According to DFT-PBE, yttrium magnesium germanide (Y₂MgGe₂) (P4/mbm, tetragonal) has a crystal density of 5.12 g/cm³, a ΔE vs. competing phases of -45 meV atom⁻¹, a cohesive energy per atom of 4.27 eV per atom and a density of states at the Fermi energy of 0.30 per eV per atom. According to DFT (r2SCAN), intermetallic CaZnTl (P-6m2, hexagonal) has a net spin moment of 0.0 μB per atom. At the DFT (r2SCAN) level, cerium tungsten boride (CeW₂B₆) (Immm, orthorhombic) shows a net spin moment of 0.0 μB per atom. At the DFT (r2SCAN) level, lanthanum silver fluoride (LaAg₃F₁₂) (R-3, rhombohedral) shows a net spin moment of 0.0 μB per atom. At the DFT (r2SCAN) level, InNi₂SbO₆ (R3, rhombohedral) shows a highest magnetic moment on any atom of 1.62 μ_B, a magnetization of 0.00 T and an energy by which FM order is favored over the best competing order of -35 meV per magnetic atom. Experiment gives it an ordered moment of 1.89 μB (trigonal corundum-related Ni3TeO6 type, for Ni, 1.7 K, neutron powder diffraction). According to r²SCAN+rVV10, rhombohedral chromic chloride has a crystal density of 2.98 g/cm³, a ΔE vs. competing phases of -301 meV atom⁻¹ and a cohesive energy per atom of 3.51 eV per atom. When CrCl3 (hexagonal) is measured, the density is 2.87 g/cm³ (298 K). When CrCl3 (phase not stated) is measured, the cohesive energy is 3.19 eV per atom (heats of formation). At the DFT (r2SCAN) level, titanium molybdenum carbide (TiMoC₂) (I4₁/amd, tetragonal) shows a volume per atom of 10 Å³/atom. According to DFT-PBE, lanthanum zirconium sulfide (LaZr₆S₈) (R-3, rhombohedral) has a computed energy gap of 0.0 eV. According to DFT-PBE, intermetallic NbPtSn (F-43m, cubic) has a volume per atom of 21 Å³/atom. At the r²SCAN+rVV10 level, intermetallic CsAu₂Bi (P4/nmm, tetragonal) shows a net spin moment of 0.0 μB per atom. At the DFT (r2SCAN) level, strontium manganese nitride (SrMn₂N₂) (P-3m1, trigonal) shows a crystal density of 5.41 g/cm³, a ΔE vs. competing phases of 55 meV atom⁻¹ and a cohesive energy per atom of 4.22 eV per atom. According to DFT-PBE, scandium iron cobalt boride (ScFe₂Co₂B₄) (P4₂mc, tetragonal) has a highest magnetic moment on any atom of 0.20 μ_B, a magnetization of 0.10 T, an absolute DOS spin polarization at EF of 50 % and an energy by which FM order is favored over the best competing order of 3 meV per magnetic atom.